NbSn2 (Fddd), uniaxial strain ∥ [010]: -0.5% by LDA -> volume 21.4 Å3/atom [experimental value: unstrained NbSn2 (Fddd): volume 22.12 Å³/atom (diffraction)]
RuNiAl3 (I4mm), ε_biax = -1% in the (110) plane by SevenNet-l3i5 (machine-learned potential) -> volume 13.2 Å3/atom
ordered Sn0.5Ge0.5O2 (Cmmm), ε_biax = +0.5% in the (001) plane by PET-MAD-S 1.6 (machine-learned potential) -> volume 10.8 Å3/atom
NiAs-type MoN (P63/mmc), +0.75% biaxial strain in the (11-20) plane by PBEsol -> volume 9.9 Å3/atom [experimental value: unstrained MoN (P63mc): volume 10.01 Å³/atom (diffraction)]